Computed values

CaCo2O4 (space group Cmcm), -2.25% biaxial strain in the (001) plane
functional: LDA
remark: doubtful: the gap is so narrow that the bands may be crossed or inverted
computed smallest direct gap: 0.142 eV

TiWAl6 (space group P4/mmm), -2.4% biaxial strain in the (001) plane
functional: PET-OMAD-S (machine-learned potential)
energy relative to the unstrained cell: 17.65 meV/atom
mean in-plane stress, positive in tension: -7.915 GPa

trigonal HfSSe (space group No. 156)
functional: PBE+D3(BJ)
remark: doubtful
volume: 22.9 Å³ per atom

Co2Pt2PdNi (space group C2/m)
functional: PBE
energy of formation: -0.05 eV per atom

cubic cesium chloride (space group No. 225), on the lattice of RbCl
functional: PBE+D3(BJ)
remark: without LO-TO splitting
top optical phonon: 143 cm⁻¹
measured: CsCl (Pm-3m): highest zone-centre phonon 101 cm⁻¹ (film, far-infrared transmission)

monoclinic La8N4S3Se3 (space group No. 6)
functional: PBEsol
lattice constant a: 7.052 Å
lattice constant b: 4.045 Å
lattice constant c: 15.39 Å
density: 5.678 g/cm³
mean distance to the nearest neighbour: 2.570 Å
β of the conventional cell: 90.95 °

tetragonal Al2MoO6 (space group No. 136)
functional: PBE
elastic Debye temperature: 795.9 K

Pb2SnTiO6 (space group I4mm)
functional: AM05
volume: 13.1 Å³ per atom

rhombohedral yttrium oxide (space group No. 167), +1.5% biaxial strain in the (0001) plane
functional: PBEsol
remark: doubtful
hole mass (harmonic mean over directions): 2.425 m_e

orthorhombic RbKAl2Cl8 (space group No. 65)
functional: r2SCAN+rVV10
hole mass (harmonic mean over directions): 3.122 m_e

rhombohedral HgZnSeTe (space group No. 160)
functional: AM05
energy of formation: -0.29 eV per atom

orthorhombic BaSrRu2O6 (space group No. 44), +2.4% biaxial strain in the (001) plane
functional: TPSS
density of states within about 0.2 eV of the Fermi level: 0.312 states/eV per atom
spin polarisation near the Fermi level: -69.53 %
largest spin moment on one atom: 1.363 μB

rhombohedral lithium bismuthate (space group No. 148)
functional: r²SCAN
computed smallest direct gap: 1.950 eV
measured: LiBiO3 (Pccn): optical gap 1.8 eV (diffuse reflectance)

tetragonal NiGa4 (space group No. 139)
functional: PBEsol
volume: 16.7 Å³ per atom

monoclinic Cu2ScAlO4 (space group No. 12), -0.5% uniaxial strain along [010]
functional: r²SCAN
mean electron mass: 0.68 electron masses

orthorhombic InAlPAs (space group No. 25)
functional: PBE
computed smallest direct gap: 0.886 eV